## intermetallic LaIrCu (space group Imma)
PBEsol results
mean atomic volume: 17.8 Å³/atom

## Sr2ZnO2I2 (space group C2/m)
LDA results
mean atomic volume: 22.9 Å³/atom

## vanadium hemicarbide (V$_{2}$C) (space group Pnma)
OFR2 results
mean atomic volume: 10.7 Å³/atom
expt.: V2C (Pbcn): volume 10.99 Å³/atom (diffraction)

## sodium hydroselenide (NaHSe) (space group P4/nmm)
optB88-vdW results
mean atomic volume: 21.7 Å³/atom